Calculations on InAl5N3As3 [P3m1] with PET-OMAD-S (machine-learned potential) yield a volume of 16.3 Å³/atom.

Calculations on WMo3Te8 [Imm2] (-3.6% biaxial strain in the (001) plane) with rev-vdW-DF2 yield a volume of 23.9 Å³/atom.

Calculations on ilmenite LiNbO3 with LDA yield a volume of 10.6 Å³/atom. When it is measured, the volume is 11.26 Å³/atom (diffraction).

With MACE-MPA-0 (machine-learned potential), we obtain for intermetallic TaNb3Co8 [P-4m2] (biaxially strained by -2% in the (001) plane) a volume of 12.6 Å³/atom.

With LDA, we obtain for In2NP [P-6m2] a volume of 23.2 Å³/atom.

Calculations on TaWS4 [P-6m2] (+3% biaxial strain in the (0001) plane) with rev-vdW-DF2 yield a volume of 19.7 Å³/atom.

Calculations on GaY5N6 (gallium yttrium nitride) [P-6m2] with PET-OMat-S (machine-learned potential) yield a volume of 16.5 Å³/atom.

Calculations on EuCdSTe [R3m] with GGA-PBE yield a volume of 27.9 Å³/atom.

With LDA, we obtain for MgO [Fm-3m] a volume of 9.2 Å³/atom. In experiments on it, the volume is 9.35 Å³/atom (300 K, diffraction).

With SevenNet-l3i5 (machine-learned potential), we obtain for intermetallic Mg2Bi [P-6m2] (remark: doubtful: it relaxed to a cell whose proportions differ from the given one's by over 8%) a volume of 26.5 Å³/atom.

With SevenNet-0 (machine-learned potential), we obtain for intermetallic Fe5Co3 [Cmmm] (remark: doubtful: it relaxed to a cell whose proportions differ from the given one's by over 8%) a volume of 11.3 Å³/atom.

With r²SCAN, we obtain for NbSiC2 [P3m1] (biaxially strained by +1% in the (0001) plane) a volume of 12.5 Å³/atom.

With GGA-PBE, we obtain for HfZrO4 (hafnium zirconium oxide) [Pmmn] (+2% [010] uniaxial strain) a volume of 11.5 Å³/atom.

With GGA-PBE, we obtain for hexagonal LiO a volume of 8.3 Å³/atom. As measured, it has a volume of 8.47 Å³/atom (diffraction).

Calculations on intermetallic BaAg3Ga4 [P4/mmm] with GGA-PBE yield a volume of 22.9 Å³/atom.

Calculations on Cu2GePSb [P4mm] with GGA-PBE yield a volume of 19.9 Å³/atom.

With GGA-PBE, we obtain for rocksalt SrTe [Fm-3m] (biaxially strained by +0.8% in the (001) plane) a volume of 38.2 Å³/atom.

With PBE+D3(BJ), we obtain for WMoO4 (tungsten molybdenum oxide) [Cm] (at p = 4 GPa) a volume of 10.9 Å³/atom.

With r2SCAN+D3(BJ), we obtain for CuSe2O5 [C2/c] (biaxially strained by -0.75% in the (010) plane) (remark: not the ground state) a volume of 13.4 Å³/atom. Experimentally, unstrained CuSe2O5 (C2/c) has a volume of 13.97 Å³/atom (292 K, diffraction).

Calculations on V3Sb2 (vanadium antimonide) [R-3m] with GGA-PBE yield a volume of 18.0 Å³/atom.

Calculations on CaLa4HgSe8 (calcium lanthanum mercury selenide) [I-4] with GGA-PBE yield a volume of 26.9 Å³/atom.

Calculations on MgCdNF [P3m1] (at p = 3 GPa) with LDA yield a volume of 14.5 Å³/atom.

With GGA-PBEsol, we obtain for intermetallic Y2AgGa [P4/mmm] (at p = 6 GPa) a volume of 20.9 Å³/atom.

With EAM (force field), we obtain for intermetallic Co2Ni2Cu4Al7 [P3m1] (biaxially strained by -1.2% in the (0001) plane) a volume of 15.0 Å³/atom.